DFT results

potassium yttrium indium chloride KYIn2Cl6 (space group R3, no. 146) / DFT-PBEsol / a-axis lattice constant: 7.650 Å / length of lattice vector c: 18.98 Å
orthorhombic BeSiN2 (space group Pna21), Ag substituting for Si, 1 in 8 / hybrid DFT (HSE06) / a-axis lattice constant: 5.026 Å / unit-cell edge length b: 5.784 Å / length of lattice vector c: 4.718 Å / mean distance between the dopant and its 4 nearest neighbours: 2.066 Å / lattice volume change on a per-atom basis: 3.527 %
scandium bismuth sulfide ScBiS2 (space group P1, no. 1) / DFT (r2SCAN) / a-axis lattice constant: 3.915 Å / unit-cell edge length b: 6.422 Å / length of lattice vector c: 8.209 Å
niobium iron selenide NbFeSe2 (space group P21/c, no. 14) / rVV10 / a-axis lattice constant: 7.633 Å / unit-cell edge length b: 6.141 Å / length of lattice vector c: 7.910 Å
lead cadmium sulfide PbCd7S8 (space group Amm2, no. 38), As_{S} (site 3 of 4), 12.5% As-doped / DFT (r2SCAN) / a-axis lattice constant: 8.495 Å / unit-cell edge length b: 8.383 Å / length of lattice vector c: 11.94 Å / mean distance between the dopant and its 4 nearest neighbours: 2.618 Å / lattice volume change on a per-atom basis: 0.167 %
Ba3LaFe2O9 (space group P-3m1) / DFT (r2SCAN) / a-axis lattice constant: 5.774 Å / length of lattice vector c: 7.292 Å
platinum tin phosphide Pt5SnP (space group P4/mmm, no. 123), Ni_{Pt} (11-fold site), sublattice concentration 1/20 / DFT (r2SCAN) / a-axis lattice constant: 3.944 Å / length of lattice vector c: 7.080 Å / mean distance between the dopant and its 2 nearest neighbours: 2.327 Å / lattice volume change on a per-atom basis: -0.989 %
calcium rhodium indium germanide Ca3RhIn3Ge2 (space group P-62m, no. 189) / DFT (r2SCAN) / a-axis lattice constant: 7.362 Å / length of lattice vector c: 4.367 Å / theoretical density: 5.774 g/cc / average nearest-neighbor distance ⟨dNN⟩: 2.902 Å / shortest interatomic distance: 2.823 Å
wurtzite GaAs (space group P63mc, no. 186) / DFT (r2SCAN) / a-axis lattice constant: 3.995 Å / length of lattice vector c: 6.591 Å / theoretical density: 5.274 g/cc / average nearest-neighbor distance ⟨dNN⟩: 2.452 Å / average distance from As to its 4 nearest neighbors: 2.455 Å [observed: a = 3.989, c = 6.564 Å (powder); GaAs (cubic, F-43m): density = 5.318 g/cm³ (300 K)]
Ca2CuO3 (space group Immm), Hf substituting for Ca, 1 in 10 / DFT (r2SCAN) / a-axis lattice constant: 3.202 Å / unit-cell edge length b: 3.719 Å / length of lattice vector c: 12.46 Å / mean distance between the dopant and its 7 nearest neighbours: 2.209 Å / lattice volume change on a per-atom basis: -0.227 %
ordered Sc0.5Al0.5N (space group P3m1, no. 156), Sn_{Al} (site 1 of 2), sublattice concentration 1/8 / DFT (r2SCAN) / a-axis lattice constant: 3.323 Å / length of lattice vector c: 10.63 Å / mean distance between the dopant and its 4 nearest neighbours: 2.104 Å / lattice volume change on a per-atom basis: 2.562 %
RhCoZnSn (space group F-43m), Mn substituting for Co, 12.5% Mn / DFT-PBEsol (remark: doubtful) / a-axis lattice constant: 6.087 Å / mean distance between the dopant and its 8 nearest neighbours: 2.683 Å / lattice volume change on a per-atom basis: 1.103 %
SiO2 (space group P-1) / DFT (r2SCAN) / a-axis lattice constant: 4.859 Å / unit-cell edge length b: 7.318 Å / length of lattice vector c: 7.349 Å
titanium zinc nitride Ti2ZnN (space group P63/mmc, no. 194), Ta_{Ti}, sublattice concentration 1/16 / DFT (r2SCAN) / a-axis lattice constant: 3.007 Å / length of lattice vector c: 13.33 Å / mean distance between the dopant and its 3 nearest neighbours: 2.124 Å / lattice volume change on a per-atom basis: 0.325 %
hafnium palladium silicide HfPd5Si (space group Cmmm, no. 65) / DFT (r2SCAN) / a-axis lattice constant: 5.628 Å / unit-cell edge length b: 5.632 Å / length of lattice vector c: 6.866 Å / theoretical density: 11.27 g/cc / average nearest-neighbor distance ⟨dNN⟩: 2.558 Å / average distance from Hf to its 12 nearest neighbors: 2.816 Å
intermetallic Ta7Cu6 (space group R-3m, no. 166), Zr_{Ta} (12-fold site), sublattice concentration 1/28 / DFT (r2SCAN) / a-axis lattice constant: 4.967 Å / length of lattice vector c: 27.32 Å / mean distance between the dopant and its 12 nearest neighbours: 2.776 Å / lattice volume change on a per-atom basis: 0.472 %